Simulation summary

Calculations on orthorhombic GeS (+1.8% shear strain between [010] and [001]) with rev-vdW-DF2 yield a hole effective mass (harmonic mean over directions) of 0.436 m_e, a median photon energy hν for optical transitions of 3.650 eV, a strain energy Es of 0.935 meV per atom and a shear stress component of 0.792 GPa. Measurements on unstrained GeS (orthorhombic layered, Pnma) find a hole mass of 1.59 m_e (along b, 77 K, ARPES).
Calculations on Ta2NiAs in P21/m (-1% biaxial strain in the (100) plane) with DFT (r2SCAN) yield an electronic DOS in a window of about ±0.2 eV centered on the Fermi energy of 0.461 states/eV per atom, a strain energy Es of 2.991 meV per atom and an average in-plane stress (tensile positive) of -3.147 GPa.
Calculations on C8H26Al2N4 in No. 2 (at 4.5 GPa) with rVV10 yield a hole effective mass (harmonic mean over directions) of 2.868 m_e.
Calculations on C3H7SbO2 in P-1 with DFT (r2SCAN) (remark: doubtful: it includes the strain energy of another functional's geometry) yield an E_form of -0.29 eV/atom.
With DFT (r2SCAN), we obtain for NdAs2O4Cl in No. 123 a max. atomic spin moment ms of 2.672 μB.
Calculations on Ga3In3P2Sb4 in No. 8 (-1.5% biaxial strain in the (001) plane) with DFT-PBEsol yield a strain energy Es of 4.645 meV per atom and an average in-plane stress (tensile positive) of -1.738 GPa.
With DFT (r2SCAN), we obtain for Sc4Bi3S in No. 65 an electronic DOS in a window of about ±0.2 eV centered on the Fermi energy of 0.392 states/eV per atom.
With r2SCAN-L, we obtain for LiYbPb in P-6m2 (remark: 4f levels left out) a calculated VBM–CBM gap of 0.00 eV.
With DFT-PBEsol, we obtain for NaHCl2 in Pnnm a volume of 20.8 Å^3/atom.
Calculations on CaLaBiZrO6 in R3 (on the lattice of SrLaBiZrO6) with r2SCANh yield a calculated VBM–CBM gap of 4.66 eV.
With DFT-PBEsol, we obtain for ThCuPO in No. 129 (-1% biaxial strain in the (110) plane) an electronic DOS in a window of about ±0.2 eV centered on the Fermi energy of 0.057 states/eV per atom, a strain energy Es of 2.677 meV per atom and an average in-plane stress (tensile positive) of -2.707 GPa.
With r2SCAN+D3(BJ), we obtain for Se3S2 in No. 9 a hole effective mass (harmonic mean over directions) of 1.429 m_e.
With DFT (LDA), we obtain for Ru2PtAl3 in No. 123 an electronic DOS in a window of about ±0.2 eV centered on the Fermi energy of 0.479 states/eV per atom.
Calculations on Ag2NiCuAl6 in Amm2 with DFT (r2SCAN) (remark: doubtful) yield an electronic DOS in a window of about ±0.2 eV centered on the Fermi energy of 0.235 states/eV per atom.
With DFT (r2SCAN), we obtain for Ru7Ga3 in No. 12 (on the lattice of Fe7Ga3) (remark: doubtful: two programs disagree under PBEsol) a nearest-neighbor distance averaged over all atoms of 2.489 Å.
Calculations on Ti2Pd2GeSi in Pmc21 with PET-OMat-S (machine-learned potential) yield a wavenumber of the lowest-lying optical phonon at the Brillouin zone centre (negative if imaginary) of 91.54 cm⁻¹.
With r2SCAN+rVV10, we obtain for W5MoNi2 in No. 115 a volume of 14.4 Å^3/atom.
With rSCAN, we obtain for As4GeS8 in No. 216 (at 1.5 GPa) a median photon energy hν for optical transitions of 3.852 eV.
With PET-MAD-S 1.6 (machine-learned potential), we obtain for Ga13P2 in No. 166 a wavenumber of the lowest-lying optical phonon at the Brillouin zone centre (negative if imaginary) of -61.33 cm⁻¹.
Calculations on Zr2Rh2GaAl in No. 187 with optB88-vdW (remark: doubtful: it includes the strain energy of another functional's geometry) yield an E_form of -0.78 eV/atom.
Calculations on Pd2TeSeS2 in No. 1 (-1% biaxial strain in the (001) plane) with PBEsol+DMFT yield a largest screened d-shell local moment in the paramagnetic phase of 0.020 μB and a largest unscreened (instantaneous) d-shell local moment of 0.817 μB.
With vdW-DF2, we obtain for Sr3SnS in Pm-3m an incompressibility of 29 GPa.
Calculations on Hf3Te2 in No. 139 (+2.4% biaxial strain in the (001) plane) with r2SCAN+D3(BJ) yield an electronic DOS in a window of about ±0.2 eV centered on the Fermi energy of 0.487 states/eV per atom, a strain energy Es of 19.15 meV per atom and an average in-plane stress (tensile positive) of 4.863 GPa.
Calculations on In2BP2As in No. 8 with hybrid DFT (HSE06) yield a mean bond length between the B site and its 4 nearest neighbours of 2.097 Å.
With hybrid DFT (HSE06), we obtain for SrBi2O6 in P-31m a calculated smallest valence-to-conduction band gap at the same k-point of 3.009 eV and a hole effective mass (harmonic mean over directions) of 4.484 m_e.
Calculations on Pt2Zn4GaSi in No. 187 with PET-OMAD-S (machine-learned potential) yield an E_form of -0.40 eV/atom.
Calculations on MgSn4Se5 in No. 87 with hybrid DFT (HSE06) yield an E_form of -0.57 eV/atom.
Calculations on Ta5Cr4 in No. 139 with SevenNet-0 (machine-learned potential) (remark: without LO-TO splitting) yield a highest optical phonon frequency at Γ of 177 cm⁻¹.
Calculations on Sb2Se2Te in No. 166 (at 2 GPa) with TPSSh yield a calculated smallest valence-to-conduction band gap at the same k-point of 0.637 eV.
With DFT-PBEsol, we obtain for VFeIr2 in No. 47 an incompressibility of 268 GPa.
Calculations on Ba6SSe3Te2 in C2/m with hybrid DFT (HSE06) yield a calculated VBM–CBM gap of 2.50 eV.
Calculations on Hf2Si2CGe3 in No. 35 with DFT (LDA) (remark: doubtful: it includes the strain energy of another functional's geometry) yield an E_form of 0.14 eV/atom.